First-principles data

compound	space group	system	measured	theory	remark	result
CsH2AsO4 (cesium dihydrogen arsenate)	No. 4	-	-	MACE-MPA-0 (machine-learned potential)	without LO-TO splitting	highest phonon wavenumber at q = 0 (without LO–TO splitting) 2826 cm^-1
W2MoReS8	Pm	-	-	PBE+D3(BJ)	-	formation enthalpy -0.7 eV atom⁻¹
ReV6O12	No. 148	-	-	PBE+U	-	formation enthalpy -2.4 eV atom⁻¹
Al4SbPAs2	No. 6	biaxially strained by -3% in the (001) plane, cell otherwise fixed	-	PET-OMat-S (machine-learned potential)	without LO-TO splitting	highest phonon wavenumber at q = 0 (without LO–TO splitting) 417 cm^-1
ZrNbC2	P4/mmm	-	-	PET-MAD-S 1.6 (machine-learned potential)	-	formation enthalpy -0.9 eV atom⁻¹
LiYOTe	No. 156	-	-	LAK	-	calculated lowest direct bandgap 1.021 eV
AlSc2YN4	No. 1	P1 ordered phase, 50% dissimilar pairs	-	PET-OMAD-S (machine-learned potential)	-	formation enthalpy -1.7 eV atom⁻¹
SnNiLa2O6	No. 14	FM state	-	vdW-DF-C09	-	calculated electronic band gap 0.9 eV
VMoGe4	Pmc21	-	-	r2SCAN	-	unit-cell edge length a 3.419 angstrom; b 8.565 angstrom; c-axis lattice parameter 6.320 angstrom; calculated density 7.849 g/cc; average distance from each atom to its closest neighbor 2.573 angstrom
alpha-lead(II) oxide	No. 129	biaxially strained by -1.5% in the (001) plane, cell otherwise fixed	unstrained PbO (tetragonal alpha-PbO, P4/nmm): band gap 1.9 eV (optical measurement)	HSE06	-	calculated electronic band gap 1.8 eV
galena (lead sulfide)	No. 225	+1.5% [001] uniaxial strain	-	LDA	-	softest optical mode frequency at q = 0 (negative if unstable) 49.30 cm^-1
InAl3O6	Cm	-1.6% biaxial strain in the (001) plane	-	PBEsol	-	calculated electronic band gap 3.3 eV